HSE12 predicts that ScSbS (space group #129) (+3% axial strain in the [001] direction) has a calculated energy band gap of 0.0 eV.

MVS gives Au7Ag2In2 (space group C2/m) a calculated energy band gap of 0.0 eV.

DD-r2SCANH gives CsBrF2 (space group R-3m) a calculated energy band gap of 7.8 eV.

HISS predicts that the lanthanum manganese germanide LaMnGe (space group #59) (90° magnetic spiral) has a calculated energy band gap of 0.0 eV.

GLLB-SC gives silver bifluoride (AgHF2) (space group #194) (under biaxial strain of +2.4% in the (0001) plane, other dimensions fixed) a calculated energy band gap of 4.9 eV.

GFN1-xTB (tight binding) predicts that WMoSSe3 (space group Pm) (+1.6% uniaxial strain along [010], other dimensions held) (remark: doubtful: it relaxed to a cell whose proportions differ from the given one's by over 8%) has a calculated energy band gap of 1.3 eV.

r²SCAN predicts that rosiaite-type nickel antimonate has a calculated energy band gap of 1.9 eV. Measurements on NiSb2O6 (tetragonal trirutile, P42/mnm) find a band gap of 3.2 eV (powder, nanostructure, UV-vis absorption).

r²SCAN gives intermetallic Lu6PdIn2 (space group #189) (lattice parameters set to Y6PdIn2 values) a calculated energy band gap of 0.0 eV.

EV93 gives C6H6Se4 (space group P21) a calculated energy band gap of 0.9 eV.

GW (G0W0 from HSE06) predicts that ScIn3C3 (space group P63/mmc) (on the lattice of ScGa3C3) has a calculated energy band gap of 1.4 eV.

HSE predicts that La2STeH2 (space group #164) (+2% axial strain in the [1-100] direction) has a calculated energy band gap of 2.5 eV.

optB86b-vdW predicts that intermetallic MnRu5Ga4 (space group #123) has a calculated energy band gap of 0.0 eV.

HSE06+D3(BJ) predicts that C4H5N2O3P (space group P21/c) (at 1 GPa) has a calculated energy band gap of 3.9 eV.

r²SCAN gives CaBi2TiO6 (space group P-6m2) (on the lattice of CaBi2HfO6) a calculated energy band gap of 0.4 eV.

PBEsol+D3(BJ) gives urea phase IV (CH4N2O) (2 GPa) a calculated energy band gap of 5.3 eV.

r²SCAN predicts that the gold antimonide Au3Sb (space group #221) has a calculated energy band gap of 0.0 eV.